{"formula": "NbNiCu2", "sg": "P4mm, #99", "xc": "hybrid DFT (HSE06)", "C13 [GPa]": 139.4, "C33 [GPa]": 177.3, "C44 [GPa]": 99.86, "polycrystalline Poisson's ratio ν (Hill average)": 0.345, "longitudinal wave speed cL in a polycrystal [km s⁻¹]": 5.097, "polycrystalline shear wave velocity [km s⁻¹]": 2.482}
{"formula": "V4Ni", "sg": "C2/m, #12", "case": "+3% biaxial strain in (001), no Poisson relaxation", "xc": "DFT-LDA", "density of states N(E) averaged over approximately EF ± 0.2 eV [states/eV per atom]": 1.157}
{"formula": "Sc3GaN4", "sg": "Pmmm, #47", "xc": "PET-OMAD-S (machine-learned potential)", "remark": "without LO-TO splitting", "top zone-centre optical mode [cm-1]": 662}
{"formula": "zinc-blende cadmium selenide", "sg": "F-43m, #216", "case": "under biaxial strain of -3% in the (111) plane", "xc": "SevenNet-0 (machine-learned potential)", "volume per atom [A^3/atom]": 29, "expt.": "unstrained CdSe (P63mc): volume 28.05 Å³/atom (diffraction)"}
{"formula": "GaAlNAs", "sg": "R3m", "xc": "DFT (PBEsol)", "remark": "without LO-TO splitting", "top zone-centre optical mode [cm-1]": 658}
{"formula": "Zn2TiPbO6", "sg": "R3, #146", "xc": "hybrid DFT (HSE06)", "lowest ω_opt(Γ) (< 0 if imaginary) [cm-1]": 101.7}
{"formula": "MgY2Al", "sg": "Fm-3m, #225", "xc": "DFT (r2SCAN)", "density of states N(E) averaged over approximately EF ± 0.2 eV [states/eV per atom]": 0.542, "mean Fermi speed [10⁵ m/s]": 3.918, "Hill shear modulus [GPa]": 39.12, "isotropic Young's modulus in the Voigt–Reuss–Hill (VRH) scheme [GPa]": 95.58, "C11 [GPa]": 82.52, "C12 [GPa]": 44.56}
{"formula": "Ca2Ga2Al2Se7S", "sg": "Pm, #6", "xc": "r2SCAN+rVV10", "formation energy from the elements [eV atom⁻¹]": -1.3}
{"formula": "Pb3Zn2STe4", "sg": "Cm, #8", "xc": "DFT-LDA", "computed minimum direct energy gap [eV]": 0.810}
{"formula": "CsNaAu2F8", "sg": "Imm2", "xc": "hybrid DFT (HSE06)", "computed minimum direct energy gap [eV]": 4.708}
{"formula": "Ba2Al4Si3Sn", "sg": "P-4m2, #115", "xc": "PET-MAD-S 1.6 (machine-learned potential)", "formation energy from the elements [eV atom⁻¹]": -0.3}
{"formula": "Cu7AgO4", "sg": "C2/m, #12", "xc": "PET-OMat-S (machine-learned potential)", "volume per atom [A^3/atom]": 14}
{"formula": "hexagonal-diamond Ge", "sg": "P63/mmc", "case": "+3% shear strain between [0001] and [11-20]", "xc": "MACE-MPA-0+D3(BJ) (machine-learned potential)", "strain-induced change in total energy [meV/atom]": 2.698, "τ [GPa]": 1.248}
{"formula": "TiMnRhGe", "sg": "F-43m, #216", "case": "same cell size and shape as TiMnRhSn", "xc": "DFT (r2SCAN)", "remark": "doubtful", "magnetization M [μB per atom]": 0.8}
{"formula": "Ti3VW2Rh3Ga3", "sg": "Imm2", "xc": "MACE-MPA-0 (machine-learned potential)", "remark": "not the ground state", "volume per atom [A^3/atom]": 15}
{"formula": "Ta2Pt3", "sg": "I4/mmm, #139", "xc": "optB86b-vdW", "density of states N(E) averaged over approximately EF ± 0.2 eV [states/eV per atom]": 0.575}